DFT results

| compound | symmetry | system | method | remark | result | experiment |
|---|---|---|---|---|---|---|
| MoSeS | P-6m2, No. 187 | - | HSE06@PBE | - | computed band gap 0.86 eV | MoSeS (P3m1): band gap = 1.96 eV (film, 1 layer, 13 K, scanning tunnelling spectroscopy) |
| Sn3PO4F3 | R3, No. 146 | - | vdW-DF-cx | - | ΔHf -2.14 eV/atom | - |
| AgCuAuSn | F-43m | - | PBE | doubtful | density of states N(E) averaged over approximately EF ± 0.2 eV 0.236 states/eV per atom | - |
| K2Hf2O5 | Pnna, No. 52 | (001)-plane biaxial strain: -0.75% | PBEsol | - | cell length a 5.738 angstrom; lattice parameter b 10.56 angstrom; unit cell dimension c 8.722 angstrom; crystal density 6.473 g/cm3; mean NN distance 2.138 angstrom; minimum first-shell coordination distance d_min of K 2.522 angstrom | - |
| CdAs2O6 | P-31m | - | MACE-MPA-0 (machine-learned potential) | - | cell volume per atom 11.7 Å^3/atom | volume = 10.91 Å³/atom (293 K, diffraction) |
| HfTiO4 | I-4m2, No. 119 | (001)-plane biaxial strain: -2.4% | PBEsol | - | computed band gap 2.51 eV | HfTiO4 (orthorhombic, Pbcn): optical gap = 3.42 eV (nanostructure, nanocrystalline sputtered film, allowed indirect transition, optical transmission) |
| In4Ga3P2As5 | R3m, No. 160 | (0001)-plane biaxial strain: +1.2% | MACE-MPA-0 (machine-learned potential) | - | cell volume per atom 26.9 Å^3/atom | - |
| GeSi15 | P3m1, No. 156 | - | CHGNet 0.3.0 (machine-learned potential) | - | cell volume per atom 20.6 Å^3/atom | - |
| Ga2AlNAs2 | I-4m2 | - | r2SCAN | - | cell volume per atom 18.5 Å^3/atom | - |
| SrZrI2 | P-3m1 | - | SevenNet-l3i5 (machine-learned potential) | - | softest optical mode frequency at q = 0 (negative if unstable) 68.70 cm⁻¹ | - |
| Mg4MnO5 | I4/mmm, No. 139 | - | MACE-MPA-0 (machine-learned potential) | - | cell volume per atom 10.1 Å^3/atom | - |
| Sb2S3 | Pnma, No. 62 | - | LDA | - | computed minimum direct band gap 1.110 eV | smallest direct gap = 1.72 eV (single crystal, direct, optical absorption) |